With DFT (LDA), we obtain for Ti4Ni4Si3Ge (Pm) a theoretical band gap of 0.0 eV.
With DFT (LDA), we obtain for a zirconium dopant on a tantalum site (site 1 of 3) in TiTa3C3 (R3m) (sublattice concentration 1/12) a lattice constant a of 3.088 Å, a lattice constant c of 29.81 Å, a mean distance from the doped site to its 6 nearest neighbours of 2.269 Å and a change in volume per atom of 1.090 %.
With HSE06@PBE, we obtain for a (110) film of Si2N2O (about 9 Å thick, with As for the outermost N) an ionization potential of 5.9 eV.
Calculations on In3GaTeSe3 (Cm) with PBE+D3(BJ) yield a lattice constant a of 16.76 Å, a lattice constant b of 4.055 Å, a lattice constant c of 7.003 Å, a density of 5.486 g/cm³, a mean distance to the nearest neighbour of 2.614 Å and a β of the conventional cell of 97.84 °.
Calculations on a nitrogen dopant on an oxygen site (site 5 of 5) in Ba4Zr2HfTiO12 (I4mm) (N doping level: 4.17%) with HSEsol (remark: doubtful) yield a theoretical widest gap near the Fermi level of 1.858 eV.
With DFT-r2SCAN, we obtain for a thin film exposing the (001) face of yttrium monoantimonide (thickness: approx. 9 Å) a density of states within about 0.2 eV of the Fermi level of 0.072 states/eV per atom.
Calculations on InAl2P2As (Imm2) with PET-OMat-S (machine-learned potential) yield a bulk modulus of 69 GPa.
With PBE+D4, we obtain for an aluminum dopant on a zinc site (next to 4 S) in CdZnSSe (R3m) (sublattice concentration 1/8) (remark: doubtful: it includes the strain energy of another functional's geometry) a substitution energy of 0.5 eV.
In the lab, PbS (Fm-3m) shows a band gap of 0.41 eV (powder, diffuse reflectance). Calculations on galena (PbS) (Fm-3m) with DFT-HSE06 yield a theoretical widest gap near the Fermi level of 0.954 eV and a theoretical gap between filled and empty levels of 0.954 eV.
With revPBE+D3(BJ), we obtain for the (11-20) surface of Al2PAs (R3m) (7.9 Å film) (remark: doubtful: it includes the strain energy of another functional's geometry) a surface energy of 1.2 J/m2.
Calculations on a hafnium dopant on a tantalum site (6-fold site) in Ta2VN3 (P-6) (Hf doping level: 16.7%) with AM05 yield a density of states within about 0.4 eV of the Fermi level of 0.176 states/eV per atom.
With DFT-PBE, we obtain for the (001) facet of Ag2CuAl2 (Immm) (20.4 Å thick) a work function of 4.2 eV.
With DFT-PBE, we obtain for Nb5SbO6 (I4/mmm) a volume of 14 Å³/atom.
With RPBE, we obtain for the (110) facet of IrNiSi2 (Pmm2) (8.9 Å thick) (remark: doubtful: it includes the strain energy of another functional's geometry) a surface energy of 1.0 J/m2.
Calculations on BaAu2PbO4 (C2/m) with MACE-MPA-0 (machine-learned potential) yield a shear modulus (Hill average) of 13.62 GPa and a Young's modulus (Hill average) of 37.20 GPa.
Calculations on the (10-10) facet of AuZn (P6_3/mmc) (10.2 Å thick) with DFT-PBEsol yield a mean distance to the nearest neighbour of 2.581 Å, a distance between the film's outermost nuclei of 8.456 Å and a shortest distance between two atoms of 2.537 Å.